First-principles data

[r2SCAN+SOC] cubic perovskite lanthanum iron oxide: magnetic moment = 0.8 μB per atom; vs observed: LaFeO3 (orthorhombic perovskite, Pnma): saturation moment per atom = 0.0088 μB (single crystal, in a saturating field, weak ferromagnetic moment of canted antiferromagnet)
[DFT (r2SCAN)] La2Mn2O3S2 (I4/mmm) (remark: not the ground state): magnetic moment = 1.1 μB per atom
[hybrid DFT (HSE06)] CaFe2Si2 (Fmmm): magnetic moment = 1.1 μB per atom
[SCAN] ReFe4 (I4/mmm): magnetic moment = 1.9 μB per atom
[DFT (r2SCAN)] Co3Si (Pm-3m): magnetic moment = 1.1 μB per atom
[DFT (LDA)] FeAu3 (I4/mmm): magnetic moment = 0.8 μB per atom; vs observed: FeAu3 (alloy, Fm-3m): saturation moment per atom = 0.725 μB
[DFT (r2SCAN)] Mg3VO4 (P2/c): magnetic moment = 0.0 μB per atom
[SCAN+rVV10] SrCo3Ga2 (P6/mmm), on the lattice of SrIr3Ga2: magnetic moment = 0.7 μB per atom